{"compound": "Zr9Ni2P4", "space_group": "#127", "method": "DFT-PBE", "largest spin moment on one atom [μB]": 0.000}
{"compound": "EuCo2Al9", "space_group": "#191", "method": "DFT-PBEsol", "largest spin moment on one atom [μB]": 6.745}
{"compound": "CoNi2SO6", "space_group": "#146", "method": "AM05+U", "largest spin moment on one atom [μB]": 2.743}
{"compound": "AgCrS2", "space_group": "#160", "method": "DFT-r2SCAN", "largest spin moment on one atom [μB]": 2.763, "experiment": "ordered moment 2.66 μB (for Cr, 1.5 K, neutron powder diffraction)"}
{"compound": "FeNbO4", "space_group": "#65", "system": "+2% biaxial strain in the (001) plane, other dimensions held", "method": "DFT-PBEsol", "remark": "not the ground state", "largest spin moment on one atom [μB]": 3.760, "energy relative to the unstrained cell [meV/atom]": 10.52, "mean in-plane stress, positive in tension [GPa]": 7.355}
{"compound": "rhombohedral Cr2Se3", "system": "-1.2% biaxial strain in the (0001) plane", "method": "DFT-PBE", "largest spin moment on one atom [μB]": 2.897, "energy relative to the unstrained cell [meV/atom]": 2.458, "mean in-plane stress, positive in tension [GPa]": -1.394, "experiment": "unstrained Cr2Se3 (R-3): ordered moment 2.6 μB (for Cr, 6.5 K, quoted from the magnetic structure study of Adachi et al.)"}
{"compound": "LuMn2Fe2Ge2", "space_group": "#18", "method": "DFT-PBE", "largest spin moment on one atom [μB]": 2.340}
{"compound": "GeMnAlO4", "space_group": "Pnma", "method": "PBE+U", "largest spin moment on one atom [μB]": 4.560}
{"compound": "MgCuCl4", "system": "two-dimensional structure", "method": "PBE+D3", "largest spin moment on one atom [μB]": 0.618}
{"compound": "LiMn4O8", "space_group": "#166", "method": "DFT-PBE", "largest spin moment on one atom [μB]": 2.705}
{"compound": "KFeHfF7", "space_group": "#63", "method": "PBE+U", "largest spin moment on one atom [μB]": 3.800}
{"compound": "NiAs-type MnSe", "system": "+1% uniaxial strain along [1-100]", "method": "DFT (LDA)", "largest spin moment on one atom [μB]": 4.159, "energy relative to the unstrained cell [meV/atom]": 0.479, "uniaxial stress, positive in tension [GPa]": 0.893}
{"compound": "AgMnHf2F11", "space_group": "#12", "method": "PBE+U", "largest spin moment on one atom [μB]": 4.700}
{"compound": "Cr2MnP3", "space_group": "Pm", "method": "DFT-PBE", "largest spin moment on one atom [μB]": 1.710}
{"compound": "double perovskite Ba2NiMoO6", "system": "at 4 GPa", "method": "DFT-r2SCAN", "largest spin moment on one atom [μB]": 1.684, "experiment": "Ba2NiMoO6 (Fm-3m) at ambient pressure: ordered moment 2.04 μB (for Ni, neutron powder diffraction)"}
{"compound": "Ni6MnO8", "space_group": "R-3m", "system": "+1% biaxial strain in the (0001) plane", "method": "PBEsol+U", "largest spin moment on one atom [μB]": 3.146}